Calculated properties

Crystal; System; Method; Lattice constant a [Å]; Lattice constant c [Å]; Density [g/cm³]; Mean distance to the nearest neighbour [Å]; Shortest distance from O to its first shell of neighbours [Å]; Longest distance from O to its first shell of neighbours [Å]; lab value
ilmenite-type sodium niobate; (0001) plane strained biaxially by +1%; r²SCAN; 5.396; 15.45; 4.193; 1.990; 1.894; 1.894; "unstrained NaNbO3 (R-3): a = 5.343, c = 15.649 Å (time-of-flight powder neutron diffraction); unstrained NaNbO3 (orthorhombic, Pbcm): density = 4.55 g/cm³"